At the r2SCAN level, CsCl-type HfRh shows a net magnetic moment μ of 0.00 μB/atom.
According to r2SCAN0, Heusler Co₂TiSi has a net magnetic moment μ of 0.50 μB/atom. In the lab, it shows a saturation moment per atom of 0.49 μB (L2_1).
At the revPBE+D3 level, cubic CeN (cerium(III) nitride) [No. 225] shows a net magnetic moment μ of 0.12 μB/atom.
At the AM05 level, Heusler Co2TiSn [Fm-3m] shows a net magnetic moment μ of 0.49 μB/atom. As measured, it has a saturation moment per atom of 0.49 μB.